PBEsol predicts that hafnium (space group Fm-3m, No. 225) has a V/N of 21.6 Å³ per atom. When Hf (P63/mmc) is measured, the volume is 22.38 Å³/atom (diffraction).

PBEsol predicts that Ga2AlP3 (space group Cc, No. 9) has a V/N of 20.2 Å³ per atom.

SevenNet-0 (machine-learned potential) predicts that SrCaVO4 (space group I4mm, No. 107) (uniaxially strained by -1.6% along [001]) has a V/N of 13.0 Å³ per atom.

PBE gives defect chalcopyrite cadmium gallium selenide (space group I-4, No. 82) ((001) in-plane biaxial strain of -1%) a V/N of 26.8 Å³ per atom. In experiments on unstrained CdGa2Se4 (I-4), the volume is 25.28 Å³/atom (diffraction).

MACE-MPA-0+D3(BJ) (machine-learned potential) gives PbSi7C8 (space group P3m1, No. 156) (under 12 GPa pressure) a V/N of 10.7 Å³ per atom.

PBE gives CoFe (space group Cmmm, No. 65) ((001) in-plane biaxial strain of -2%) a V/N of 11.1 Å³ per atom. Measurements on unstrained CoFe (Pm-3m) find a volume of 11.66 Å³/atom (diffraction).

PBEsol gives Co2HfSi2 (space group I4/mmm, No. 139) a V/N of 13.0 Å³ per atom.

r2SCAN gives Ni2Cu3 (space group C2/m) a V/N of 11.0 Å³ per atom.

r2SCAN+D3(BJ) predicts that MoReS4 (space group Pm, No. 6) (uniaxially strained by +0.5% along [100]) has a V/N of 17.8 Å³ per atom.

PBE+U gives trirutile cobalt antimonate a V/N of 11.7 Å³ per atom. When it is measured, the volume is 11.14 Å³/atom (diffraction).

PBE predicts that ordered Hf0.5Zr0.5Se2 (space group I41/a, No. 88) has a V/N of 24.4 Å³ per atom.

PBE gives Mg5Zn3O8 (space group R3m) (-0.5% biaxial strain in the (0001) plane) a V/N of 9.8 Å³ per atom.